Calculated properties

molybdenum tungsten telluride (MoW3Te8) (space group P-1) by r²SCAN+D3(BJ) -> crystal density 8.866 g/cc, mean nearest-neighbor separation 2.739 Å, lattice parameter a 6.996 Å, unit-cell parameter b 7.189 Å, c lattice constant 14.65 Å
Rb2SnPbAsBi (space group Cm) by HSE06 hybrid DFT -> ΔHf -0.3 eV/atom
cesium lithium bromide (CsLi2Br3) (space group P-4m2) by HSE06 hybrid DFT -> bulk modulus 17 GPa
Pt-Pd compound Pt7Pd (space group Fm-3m) by GFN1-xTB (tight binding) (remark: without LO-TO splitting) -> highest optical phonon frequency at Γ 168 cm⁻¹
cobalt niobium germanide (Co2NbGe2) (space group I4/mmm) by PET-OMat-S (machine-learned potential) -> bulk modulus 172 GPa
W2Ru5Ni (space group Amm2), -2% biaxial strain in the (001) plane by GGA-PBEsol -> volume 13 Å3/atom
cubic perovskite BaNbO3 (space group Pm-3m), +0.5% biaxial strain in the (111) plane by PET-MAD-S 1.6 (machine-learned potential) -> volume 14 Å3/atom [observed: unstrained BaNbO3 (Pm-3m): volume = 13.18 Å³/atom (diffraction)]
As2SSe2 (space group C2/m) by r²SCAN+D4 (remark: doubtful) -> photon energy at which the absorption coefficient reaches 10 μm⁻¹ 1.285 eV